DFT results

## trigonal Ta-Ag compound Ta₂Ag (space group P-3m1, #164)
EAM (force field) results
remark: doubtful: it relaxed to a cell whose proportions differ from the given one's by over 8%
elastic stiffness c44: 37.63 GPa
Poisson's ratio (Voigt–Reuss–Hill average): 0.361
longitudinal wave speed cL in a polycrystal: 4.005 km/s
vt (polycrystal): 1.865 km/s
Debye temperature from elastic constants: 237.6 K

## Ga2PAs (space group P3m1)
HSE03 results
calculated direct band gap: 1.505 eV
experiment: GaP0.5As0.5 (alloy, F-43m): smallest direct gap 2.04 eV (polycrystal, 1e+17 carriers per cm³, 300 K, electroreflectance)

## hexagonal KZnSb (potassium zinc antimonide) (space group P-6m2, #187)
DFT (PBEsol) results
remark: without LO-TO splitting
top zone-centre optical mode: 211 1/cm

## zinc monoxide
DFT (PBE) results
electron effective mass: 0.15 mₑ
experiment: electron mass 0.24 mₑ

## zinc-blende CdTe (space group F-43m)
bond-order (force field) results
atomic volume: 34.1 Å3/atom
experiment: volume 34.01 Å³/atom (diffraction)

## gallium monophosphide, biaxial ε∥ = +2.4%, (001) plane
DFT (PBEsol) results
calculated direct band gap: 1.422 eV
experiment: unstrained GaP (zincblende, F-43m): smallest direct gap 2.78 eV (300 K, at zone centre)

## alpha-diplatinum silicide
r2SCAN meta-GGA results
ab-plane electron-phonon resistivity at room temperature: 4.660 μΩ-cm
ρc (phonon-limited, 300 K): 3.550 μΩ-cm
λep: 0.267
electron MFP at room temperature: 35.87 nm
experiment: Pt2Si (I4/mmm): resistivity 35.2 μΩ cm (film, 295 K, four-point probe)

## delafossite LaCuO2 (space group R-3m)
DFT (PBEsol) results
remark: doubtful
mean linear thermal expansivity at room temperature: 2.575 10⁻⁶/K

## hexagonal diyttrium dioxide sulfide
DFT (PBEsol) results
remark: without LO-TO splitting
top zone-centre optical mode: 461 1/cm

## trigonal InAuPdSb (indium gold palladium antimonide) (space group P3m1, #156)
DFT (PBEsol) results
volumetric mass density: 10.70 g cm⁻³
avg. NN distance rNN: 2.744 Å
lattice parameter a: 4.168 Å
c-axis lattice parameter: 5.572 Å
average distance from the Pd site to its 8 nearest neighbors: 2.748 Å

## tetragonal Mo-W compound MoW₂ (space group I4/mmm, #139)
SCAN results
density of states within about 0.2 eV of the Fermi energy: 0.456 states/eV per atom
mean Fermi speed: 7.883 10⁵ m/s

## rock-salt YSb (space group Fm-3m)
DFT (PBEsol) results
intrinsic resistivity at 300 K: 18.2 μΩ-cm

## zinc-blende boron monophosphide, -1% [111] uniaxial strain
PBEsol on HSE06 bands + SOC results
directionally averaged electron mobility at room temperature: 1227 cm² V⁻¹ s⁻¹
electron mobility μe in the loading direction at room temperature: 1099 cm² V⁻¹ s⁻¹
mean electron mobility transverse to the applied stress at room temperature: 1291 cm² V⁻¹ s⁻¹
hole mobility at room temperature averaged over x, y and z: 2251 cm² V⁻¹ s⁻¹
hole mobility along the stress direction at room temperature: 4870 cm² V⁻¹ s⁻¹
average hole mobility perpendicular to the stress at room temperature: 940.9 cm² V⁻¹ s⁻¹
experiment: unstrained BP (zincblende, F-43m): electron mobility 120 cm²/(V s) (300 K, drift mobility), hole mobility 500 cm²/(V s) (300 K, heavy holes)

## SrAlGeH (space group P3m1)
DFT (PBEsol) results
elastic stiffness c44: 43.15 GPa
ω_max(Γ) of the simulation cell: 1214 1/cm
Poisson's ratio (Voigt–Reuss–Hill average): 0.182
longitudinal wave speed cL in a polycrystal: 5.114 km/s
vt (polycrystal): 3.187 km/s
Debye temperature from elastic constants: 393.4 K

## rhombohedral InAlO₃ (indium aluminum oxide) (space group R3m, #160), biaxial ε∥ = +1.2%, (0001) plane
r2SCAN meta-GGA results
remark: doubtful
reciprocal of the direction-averaged inverse hole effective mass: 1.643 mₑ

## platinum, biaxial ε∥ = +2.4%, (001) plane
GFN1-xTB (tight binding) results
ΔE vs. the undeformed cell: 0.050 meV/atom
half-trace of the in-plane stress tensor (compression negative): 0.179 GPa

## tetragonal SbAl (space group I4₁/amd, #141)
DFT (PBEsol) results
atomic volume: 22.3 Å3/atom
experiment: SbAl (F-43m): volume 28.86 Å³/atom (diffraction)

## In3NP2 (space group Imm2)
DFT (PBE) results
remark: doubtful: it includes the strain energy of another functional's geometry
ΔHf: -0.04 eV/atom

## GaAlN2 (space group R-3m), +0.8% uniaxial strain along [0001]
HSE06@PBE results
calculated Eg: 3.53 eV

## SrPb3Te4 (space group Pm-3m)
DFT (PBEsol) results
reciprocal of the direction-averaged inverse hole effective mass: 0.124 mₑ
G_Hill: 22.90 GPa
Young's modulus (Voigt–Reuss–Hill average): 58.23 GPa
ω_max(Γ) of the simulation cell: 143.1 1/cm
Poisson's ratio (Voigt–Reuss–Hill average): 0.272
longitudinal wave speed cL in a polycrystal: 3.140 km/s

## tetragonal InAl₂As₂Sb (space group I-4m2, #119)
DFT (PBEsol) results
volumetric mass density: 4.567 g cm⁻³
avg. NN distance rNN: 2.543 Å
lattice parameter a: 4.227 Å
c-axis lattice parameter: 17.93 Å
average distance from the In site to its 4 nearest neighbors: 2.632 Å

## CuAu-ordered GaAlAs₂ (space group P-4m2, #115), -3.6% [001] uniaxial strain
PBE+D3(BJ) results
atomic volume: 22.7 Å3/atom

## rock-salt silver monochloride (space group Fm-3m, #225), rock-salt (B1) input geometry
DFT-LDA results
calculated Eg: 0.61 eV
experiment: band gap 3.0 eV

## common salt
rSCAN results
reciprocal of the direction-averaged inverse hole effective mass: 1.311 mₑ